## Cu4K3Mo4N8Na (space group I-4m2, no. 119), at p = 3 GPa
GGA-PBE results
volume per atom: 15.8 Å3/atom

## Al4Ba (space group I4/mmm, no. 139)
GGA-PBE results
volume per atom: 23.8 Å3/atom

## NbO8Ti3 (space group P2/m, no. 10), -1.5% isotropic strain within the (100) plane
GGA-PBE results
volume per atom: 10.9 Å3/atom

## sodium thioarsenate (space group P-43m, no. 215)
SevenNet-l3i5 (machine-learned potential) results
shear modulus (VRH average): 1.67 GPa
modulus of elasticity (Hill average): 4.53 GPa
c11: 12.52 GPa
c12: 1.74 GPa
c44: 0.54 GPa
ν_VRH: 0.359

## cubic BaTiO3 (space group Pm-3m)
GGA-PBEsol results
volume per atom: 12.5 Å3/atom
lab value: volume = 12.86 Å³/atom (diffraction)

## gold diantimonide (space group Fm-3m, no. 225)
optB86b-vdW results
remark: doubtful
Fermi-surface average of vF: 11.19 10⁵ m/s

## zirconium diphosphide (space group P6/mmm, no. 191)
GGA-PBE results
remark: doubtful
Fermi-surface average of vF: 6.573 10⁵ m/s

## Ge2SbScTe5 (space group P3m1, no. 156)
LDA results
E_form: -0.42 eV per atom